{"formula": "hexagonal germanium(II) selenide", "sg": "P63/mmc, no. 194", "case": "+2.4% biaxial strain in the (10-10) plane", "xc": "HSE06", "average volume per atom [Å^3/atom]": 23.1, "measured": "unstrained GeSe (Pnma): volume 22.57 Å³/atom (diffraction)"}
{"formula": "orthorhombic scandium orthoniobate", "sg": "Cmmm, no. 65", "case": "+1.6% uniaxial strain along [100]", "xc": "r²SCAN", "calculated direct band gap [eV]": 2.411, "measured": "unstrained ScNbO4 (monoclinic wolframite-type, P2/c): band gap 4.8 eV (powder, UV-vis diffuse reflectance)"}
{"formula": "Zn6SSe2Te3", "sg": "Amm2", "xc": "HSE06", "theoretical density [g/cm^3]": 5.253, "mean nearest-neighbour (NN) spacing [Å]": 2.491, "unit-cell parameter a [Å]": 12.50, "unit cell dimension b [Å]": 8.331, "unit cell dimension c [Å]": 11.72}
{"formula": "tetragonal LuCoNiAs2", "sg": "P4/nmm, no. 129", "xc": "SOGGA", "N(E) within ~0.2 eV of EF [states/eV per atom]": 0.483}
{"formula": "orthorhombic La2WO6", "sg": "Pmn21, no. 31", "case": "-2.25% biaxial strain in the (001) plane, other dimensions held", "xc": "HISS", "effective mass of electrons [m₀]": 1.48}
{"formula": "rhombohedral Na2HgMnCl6", "sg": "R3, no. 146", "xc": "rMS-RPBEl", "formation enthalpy [eV per atom]": -1.19}
{"formula": "cubic Cs2NaZnF6", "sg": "Fm-3m, no. 225", "xc": "GGA-PBEsol", "formation enthalpy [eV per atom]": -2.40}
{"formula": "orthorhombic CBrN", "sg": "Pmmn, no. 59", "case": "at 1.5 GPa", "xc": "HSE06+D3", "calculated direct band gap [eV]": 6.378, "directional harmonic mean hole mass ⟨1/mh*⟩⁻¹ [m₀]": 1.439}